Task: estimate the DFT-r2SCAN result for MgCrRh6 (P4/mmm, no. 123).
Answer: volume 14 Å³ per atom

Q: What does DFT-r2SCAN give for V5Mo2Al2 (P-1)?
A: The volume is 14 Å³ per atom.

Q: What does DFT-r2SCAN give for Cs3Mn2H9 (P6_3/mmc, no. 194)?
A: The volume is 20 Å³ per atom.

Q: What does r2SCAN+rVV10 give for Cs3Pm2YS6 (C2/m, no. 12)?
A: The volume is 30 Å³ per atom.

Task: estimate the DFT-r2SCAN result for TiTa2Mo3 (P4/mmm, no. 123).
Answer: volume 16 Å³ per atom

Q: What does DFT-r2SCAN give for FeCo7Rh2 (P-1, no. 2)?
A: The volume is 12 Å³ per atom.

Task: estimate the DFT-r2SCAN result for Ni6ZnP3 (Cmc21).
Answer: volume 12 Å³ per atom

Task: estimate the r2SCAN+U result for MnCrO4 (P2_1/c, no. 14).
Answer: volume 13 Å³ per atom
As measured, MnCrO4 (Cmcm) has a volume of 12.84 Å³/atom (298 K, diffraction).

Task: estimate the DFT-r2SCAN result for V5Mo (Cmmm, no. 65).
Answer: volume 14 Å³ per atom

Q: What does DFT-r2SCAN give for Pd3Au2Sb2 (C2/m, no. 12)?
A: The volume is 18 Å³ per atom.

Task: estimate the DFT-r2SCAN result for YRh2Ga2 (P4/nmm).
Answer: volume 18 Å³ per atom

Task: estimate the r2SCAN+rVV10 result for C8H16CuIN2 (C2221).
Answer: volume 10 Å³ per atom

Task: estimate the DFT-r2SCAN result for Sr6Ca2Mg (P4_2/mnm, no. 136).
Answer: volume 49 Å³ per atom

Q: What does r2SCAN+U give for CuCd2(PO4)2 (P-1, no. 2)?
A: The volume is 13 Å³ per atom.
When CuCd2(PO4)2 (P-1) is measured, the volume is 12.51 Å³/atom (295 K, diffraction).

Q: What does DFT-r2SCAN give for Hf3Co8Ga (R3m, no. 160)?
A: The volume is 13 Å³ per atom.

Q: What does DFT-r2SCAN give for Fe2Rh5Ge (Pbam, no. 55)?
A: The volume is 14 Å³ per atom.

Q: What does r2SCAN+U give for Ni6PdO8 (Fm-3m, no. 225)?
A: The volume is 10 Å³ per atom.

Q: What does r2SCAN+rVV10 give for BaCaCuSb2 (Cmc2_1, no. 36)?
A: The volume is 30 Å³ per atom.

Task: estimate the DFT-r2SCAN result for Co4Ni4Pt5 (I4/m).
Answer: volume 13 Å³ per atom

Task: estimate the DFT-r2SCAN result for CaCu2Si (P63/mmc).
Answer: volume 18 Å³ per atom

Q: What does r2SCAN+U give for CaMnF4 (I4/mcm, no. 140)?
A: The volume is 13 Å³ per atom.

Q: What does DFT-r2SCAN give for SrRh3Zn2 (P6/mmm)?
A: The volume is 17 Å³ per atom.

Q: What does r2SCAN+rVV10 give for C9H10BrNO (Cc, no. 9)?
A: The volume is 10 Å³ per atom.
Experiment gives it a volume of 10.74 Å³/atom (173 K, diffraction).

Q: What does DFT-r2SCAN give for SrAg3Ga9 (C2/m, no. 12)?
A: The volume is 19 Å³ per atom.

Q: What does DFT-r2SCAN give for MgCu4Sb2 (P42/mnm)?
A: The volume is 18 Å³ per atom.

Q: What does DFT-r2SCAN give for NaAlSe2 (C2/c, no. 15)?
A: The volume is 25 Å³ per atom.
Experiment gives it a volume of 24.88 Å³/atom (diffraction).

Task: estimate the r2SCAN+rVV10 result for DyY2In3Te6 (C2/m, no. 12).
Answer: volume 33 Å³ per atom

Task: estimate the DFT-r2SCAN result for Ti5Co4In (P4/mmm, no. 123).
Answer: volume 15 Å³ per atom

Q: What does r2SCAN+rVV10 give for Cs2Ag2MgBr6 (R-3m, no. 166)?
A: The volume is 33 Å³ per atom.

Task: estimate the DFT-r2SCAN result for EuYNi2Ge4 (Amm2).
Answer: volume 18 Å³ per atom

Q: What does DFT-r2SCAN give for La3Zn9Al2 (Immm, no. 71)?
A: The volume is 20 Å³ per atom.

Task: estimate the DFT-r2SCAN result for Sr2Ir3Al9 (Cmcm, no. 63).
Answer: volume 18 Å³ per atom